Q: What does HSE06+D3(BJ) give for C$_5$H$_4$N$_2$O$_2$ (#11) (4 GPa)?
A: The computed direct band gap is 4.189 eV.

Task: estimate the PBEsol result for Hf2Mn3Ir (R-3m) (spins 120° order).
Answer: net spin moment 0.00 Bohr magnetons per atom

Task: estimate the MS-PBEl result for R-phase NiTi (#147).
Answer: average DOS within approximately ±0.4 eV of the Fermi level 1.088 states/eV per atom

Task: estimate the r2SCAN result for CdSe (P3121) (remark: doubtful).
Answer: computed direct band gap 0.826 eV
Experiment gives CdSe (P63mc) a band gap of 1.75 eV (298 K).

Task: estimate the PET-OMat-S (machine-learned potential) result for BaAg4Sn (F-43m).
Answer: lowest optical phonon frequency at Γ (imaginary shown as negative) 52.27 cm-1

Q: What does PBEsol give for C15 ErAl$_2$ ((001) biaxial strain, ε = +2.4%) (remark: doubtful: the run may have ended in a false, metastable or unconverged electronic or spin state)?
A: The average DOS within approximately ±0.2 eV of the Fermi level is 5.532 states/eV per atom, the spin polarization near the Fermi level is -90.79 %, the maximum spin magnetic moment on a single atom is 2.406 Bohr magnetons, the E$_{strain}$ is 100.8 meV atom⁻¹ and the average in-plane stress (tensile positive) is 3.720 GPa.
Measurements on unstrained ErAl2 (Fd-3m) find an ordered moment of 8.3 μB (for Er, neutron powder diffraction).

Task: estimate the r2SCAN result for CaRh3Ge2 (P6/mmm) (-1% uniaxial strain along [0001]).
Answer: average Poisson strain 0.375 %

Q: What does r2SCAN give for Sr$_2$CuZn$_2$Sb$_3$ (#194) (1.5 GPa)?
A: The volume change is -2.838 %.